First-principles data

[rev-vdW-DF2] HfSiO4 (space group F-43m): polycrystalline shear modulus in the Voigt-Reuss-Hill approximation = 21.02 GPa, Hill-averaged Young's modulus = 59.22 GPa, C11 = 126.5 GPa, C12 = 98.51 GPa, C44 = 27.64 GPa; vs measured: HfSiO4 (I41/amd): Young's modulus = 297 GPa (powder, nanoindentation)
[DFT (PBE)] Ba6GaN5 (space group P63/mcm): softest optical mode frequency at q = 0 (negative if unstable) = 24.48 1/cm